Simulation summary

Formula & Symmetry & System & Method & Result & experimental value \\
\hline
GdVO$_3$ & Pc & Gd-155 Moessbauer spectrometry & r2SCAN meta-GGA & Gd IS (vs. SmPd$_3$ source) 0.67 mm/s; Gd Mössbauer quadrupole coupling constant e²qQ 6.25 mm/s; electric field gradient (EFG) V$_{zz}$ at gadolinium nuclei 14.2 ×10²¹ V/m²; quadrupole asymmetry parameter for gadolinium 0.27 & - \\
LaNi$_2$Si & R$\bar{3}$m & - & r2SCAN meta-GGA & cell volume per atom 17.4 A^3/atom & volume = 17.63 Å³/atom (293 K, diffraction) \\
C$_{14}$H$_{12}$N$_2$NiO$_4$ & P2$_1$/c & - & r2SCAN+rVV10 & average Bader charge of N -0.69 e; average Bader charge of H 0.16 e; average Bader charge of Ni 1.07 e; average Bader charge of C 0.17 e; average Bader charge of O -0.97 e & - \\
Y$_3$MgRh$_2$ & Ibam & - & r2SCAN meta-GGA & orbital-resolved DOS at E$_F$ for Y 4d (eV⁻¹ per Y atom) 0.54; orbital-resolved DOS at E$_F$ for Rh 4d (eV⁻¹ per Rh atom) 0.13 & - \\
MnFe2CuN & P4/mmm & - & r2SCAN meta-GGA & elastic stiffness C11 322 GPa; elastic stiffness C12 144 GPa; elastic stiffness C13 81.2 GPa; elastic stiffness C33 319 GPa; elastic stiffness C44 27.6 GPa; elastic stiffness C66 65.9 GPa & - \\
AcRh2O6 & P-31m & - & r2SCAN meta-GGA & valence-band hole effective mass within the ab plane 1.2 mₑ; effective mass of holes in the c direction 22 mₑ & - \\
NaTmBr4 & P2/m & - & r2SCAN+rVV10 & electron effective mass m* 1.00 mₑ & - \\
Ni$_5$Pt$_7$ & Pm & - & r2SCAN meta-GGA & worst-axis ρ$_{0λ}$ 15.4 ×10⁻¹⁶ Ω m²; spin polarisation of the current 36 % & - \\
Ti$_6$GeN & R$\bar{3}$m & - & r2SCAN meta-GGA & 3d-projected electron count per Ti site in the occupied bands 2.9; band center ε_3d − E$_F$ of occupied Ti states -1.54 eV; 4s-projected electron count per Ge site in the occupied bands 1.4; band center ε_4s − E$_F$ of occupied Ge states -9.32 eV; 4p-projected electron count per Ge site in the occupied bands 3.4; band center ε_4p − E$_F$ of occupied Ge states -3.15 eV & - \\
LuCoI & P$\bar{3}$m1 & - & r2SCAN+rVV10 & net magnetic moment μ 0.37 μB/atom & - \\
Li$_4$Be$_3$(PO$_4$)$_3$Cl & P$\bar{4}$3n & - & r2SCAN shifted to the HSE06 gap & direct optical absorption onset E$_{onset}$ at 10 μm⁻¹ 9.37 eV; α$_{dir}$(589 nm) 0.00 per μm; ideal solar cell efficiency for a 0.5 μm thick absorber with direct absorption only 0.0 % & - \\
Ac3GeSe2 & Immm & - & r2SCAN+rVV10 & 6d-projected electron count per Ac site in the occupied bands 2.0; 5f-projected electron count per Ac site in the occupied bands 0.3; band center ε_5f − E$_F$ of occupied Ac states -3.07 eV; 4s-projected electron count per Ge site in the occupied bands 1.3; band center ε_4s − E$_F$ of occupied Ge states -7.76 eV; 4p-projected electron count per Ge site in the occupied bands 3.1 & - \\